| Crystal | Space group | Case | Functional | Remark | Calculated minimum vertical band gap [eV] | measured |
|---|---|---|---|---|---|---|
| tetragonal diniobium pentoxide | No. 139 | - | DFT (PBE) | - | 1.019 | Nb2O5 (orthorhombic, Pbam): band gap = 3.5 eV |
| trigonal CdGeSb2Se5 | No. 156 | +0.5% biaxial strain in the (0001) plane | HSE06@PBE | doubtful: the step to a band edge, which was taken from another method's bands, may not hold here | 0.490 | - |
| Lu4AlNbO10 | Cc | +3% biaxial strain in the (001) plane | DFT (PBE) | - | 3.631 | - |
| naquite (iron monosilicide) | - | - | DFT (PBEsol) | doubtful: the gap is so narrow that the bands may be crossed or inverted | 0.157 | smallest direct gap = 0.07 eV (cubic FeSi (B20), single crystal, 7 K, spectroscopic ellipsometry) |
| trigonal CdZnS2 | No. 156 | +1.5% biaxial strain in the (0001) plane | HSE06@PBE | - | 2.224 | - |
| rhombohedral InAlPSb | No. 160 | at 3 GPa | DFT (PBEsol) | - | 0.265 | - |
| NaBrF | I4/mmm | at 4.5 GPa | DFT (PBE) | - | 0.960 | - |
| tetragonal C3Si | No. 115 | - | DFT (PBEsol) | - | 1.631 | - |
| rhombohedral Pb2TeS | No. 166 | +3% biaxial strain in the (0001) plane | DFT (PBEsol) | - | 0.422 | - |
| monoclinic In5GaSb6 | No. 6 | +2.4% uniaxial strain along [010], other dimensions held | DFT (r2SCAN) | doubtful: the gap is so narrow that the bands may be crossed or inverted | 0.038 | - |
| rhombohedral NaLiNb2O6 | No. 146 | -1.5% biaxial strain in the (11-20) plane | DFT (PBEsol) | - | 3.953 | - |
| hexagonal gallium mononitride | - | - | WC | - | 1.874 | band gap = 3.39 eV (wurtzite, 298 K) |
| orthorhombic Ge2SSe | No. 26 | - | PBE0@PBE | - | 2.320 | Ge2SSe (alloy, Pnma): smallest direct gap = 1.38 eV (polarised absorption and photoreflectance) |
| trigonal Na3LiS4 | No. 156 | +1% biaxial strain in the (0001) plane | r2SCAN0 | - | 3.369 | - |
| zirconium disulphide | - | freestanding sheet, on the lattice of ZrSe2 | HSE06@PBE | - | 2.228 | - |
| HfSSe | P-3m1 | - | LDA (VWN) | doubtful: the gap is so narrow that the bands may be crossed or inverted | 0.885 | - |